Simulation summary

With DFT-PBEsol, we obtain for Cr2Cu2Ba2TeS5 (space group Pm) an average volume per atom of 21.0 Å³ per atom. Calculations on Ta2Zr4SiC4 (space group C2/m) with DFT (r2SCAN) yield an average volume per atom of 14.6 Å³ per atom. Calculations on Mg3Si2 (space group P43212) with DFT (r2SCAN) yield an average volume per atom of 18.7 Å³ per atom. As measured, MgS (Fm-3m) has a volume of 17.61 Å³/atom (diffraction). With PBEsol+D3(BJ), we obtain for MgS (space group F-43m) an average volume per atom of 22.5 Å³ per atom. With PET-OMat-S (machine-learned potential), we obtain for Ir3Ge (space group I4/mcm) an average volume per atom of 14.6 Å³ per atom. Calculations on V4CuTe8 (space group F-43m) with PET-OMat-S (machine-learned potential) yield an average volume per atom of 25.3 Å³ per atom. Calculations on Al4GaAsSb4 (space group Imm2) with DFT (r2SCAN) yield an average volume per atom of 28.0 Å³ per atom. Calculations on rock-salt AlP with DFT (r2SCAN) yield an average volume per atom of 16.0 Å³ per atom. With SevenNet-0 (machine-learned potential), we obtain for Hg2Zn3S3Te2 (space group Cm) an average volume per atom of 26.3 Å³ per atom. Calculations on Sb2SSeTe (space group Cm) with r²SCAN+D3(BJ) yield an average volume per atom of 28.4 Å³ per atom. With DFT-PBEsol, we obtain for Ir4RhAl5 (space group P4/mmm) an average volume per atom of 13.3 Å³ per atom. Calculations on TiVInC (space group P63mc) with DFT-PBEsol yield an average volume per atom of 13.8 Å³ per atom. Calculations on Nb2TaHf3C6 (space group C2/m) with PET-MAD-S 1.6 (machine-learned potential) yield an average volume per atom of 11.7 Å³ per atom. Calculations on Pd3PtO2Cl4 (space group C2/m) with DFT (r2SCAN) yield an average volume per atom of 20.3 Å³ per atom. Calculations on Sn4SbP2 (space group R-3m) with SevenNet-0 (machine-learned potential) yield an average volume per atom of 25.5 Å³ per atom. With WC, we obtain for Cd2Pb4TeSSe4 (space group C2) an average volume per atom of 27.1 Å³ per atom. With DFT-PBEsol, we obtain for MoRbCl6 (space group R-3m) an average volume per atom of 27.2 Å³ per atom. With DFT-PBEsol, we obtain for AgCuIn2S4 (space group I-42m) an average volume per atom of 22.2 Å³ per atom. Calculations on TiSr3Ba3O8 (space group C2/m) with DFT (r2SCAN) yield an average volume per atom of 18.6 Å³ per atom. In experiments on SnKF3 (P-1), the volume is 19.00 Å³/atom (293 K, diffraction). Calculations on SnKF3 (space group R-3) with hybrid DFT (HSE06) yield an average volume per atom of 20.5 Å³ per atom. With DFT (r2SCAN), we obtain for Al3Ag3Ti2 (space group Pmmm) an average volume per atom of 16.4 Å³ per atom. With r²SCAN+rVV10, we obtain for SnZrMoHfSe8 (space group P-1) an average volume per atom of 24.7 Å³ per atom. Calculations on Al2Rh2Ir2CdMg (space group P-4m2) with DFT-PBEsol yield an average volume per atom of 14.3 Å³ per atom. With DFT (LDA), we obtain for NiCoPdIrSi2 (space group Pmm2) an average volume per atom of 12.0 Å³ per atom. With DFT (r2SCAN), we obtain for AlPd8 (space group I4/mmm) an average volume per atom of 14.8 Å³ per atom. Calculations on GaAl3Ni4Mn4Nb4 (space group P-43m) with DFT-PBEsol yield an average volume per atom of 13.0 Å³ per atom. When Zr3Co (Cmcm) is measured, the volume is 19.83 Å³/atom (diffraction). With HSE12s, we obtain for Zr3Co (space group Cmcm) an average volume per atom of 20.0 Å³ per atom. Calculations on SrS3 (space group P-421m) with DFT-PBEsol yield an average volume per atom of 21.3 Å³ per atom. Calculations on Ga6InAl3P10 (space group P1) with DFT-PBEsol yield an average volume per atom of 20.7 Å³ per atom. Calculations on RhAgRb2Cl6 (space group P-3m1) with PET-OMat-S+D3(BJ) (machine-learned potential) yield an average volume per atom of 27.2 Å³ per atom. With rVV10, we obtain for WTa4Se10 (space group Cm) an average volume per atom of 22.5 Å³ per atom. Experiment gives FeO (Fm-3m) a volume of 10.12 Å³/atom (298 K, diffraction). With PET-OMat-S (machine-learned potential), we obtain for FeO (space group Fm-3m) an average volume per atom of 10.6 Å³ per atom.